DFT results

1. LiFe₂SiP (space group #107): DFT-PBEsol atomic volume 12.8 Å3/atom
2. tetrapalladium sulfide (Pd₄S) (space group #114), ε_[110] = -1%, uniaxial: DFT (r2SCAN) average lateral strain 0.401 %
3. InAl₂As₂Sb (space group #156): PBEsol0 calculated min. direct gap 1.576 eV
4. Nb₃WSn₂ (space group #38): DFT (r2SCAN) ΔHf -0.03 eV/atom
5. Y₂ScNa₃O₆ (space group #12): DFT-PBEsol ε(0) 15.9
6. Zr6NiGa2 (space group P-62m), at 6 GPa: hybrid DFT (HSE06) atomic volume 19.0 Å3/atom
7. Cd₃Be₃S₅Te (space group #156): DFT (r2SCAN) ΔHf -0.75 eV/atom
8. RbGaSbH (space group #156): PBEsol+SOC calculated min. direct gap 0.415 eV
9. InAl3N3Sb (space group P3m1): hybrid DFT (HSE06) density of states N(E) averaged over approximately EF ± 0.2 eV 0.109 states/eV per atom
10. Mg6TiO8 (space group Fm-3m), -0.75% uniaxial strain along [001]: rigid-ion Morse (force field) strain energy 0.320 meV/atom, σ (uniaxial, tension positive) -1.336 GPa
11. Sr4CdS5 (space group I4/mmm): DFT (r2SCAN) atomic volume 26.2 Å3/atom
12. LaPdAs₂ (space group #166): DFT (r2SCAN) (remark: doubtful: it relaxed to a cell whose proportions differ from the given one's by over 8%; without LO-TO splitting) top zone-centre optical mode 174 cm^-1
13. ordered In₀.₂Al₀.₈P (space group #119): DFT-PBEsol ΔHf -0.50 eV/atom
14. GaZn₂SbSO₅ (space group #1): PBE0 calculated min. direct gap 2.534 eV
15. PbTe (space group P63/mmc): DFT (r2SCAN) atomic volume 35.4 Å3/atom; vs experimental value: PbTe (Fm-3m): volume = 33.73 Å³/atom (diffraction)
16. HfSn2 (space group Cmcm), -1.5% biaxial strain in the (001) plane: DFT (r2SCAN) a 4.069 Å, unit-cell edge length b 15.47 Å, lattice parameter c 4.261 Å, crystal density 10.30 g/cc, average distance from each atom to its closest neighbor 2.968 Å, shortest Sn–neighbor distance in the first coordination shell 2.946 Å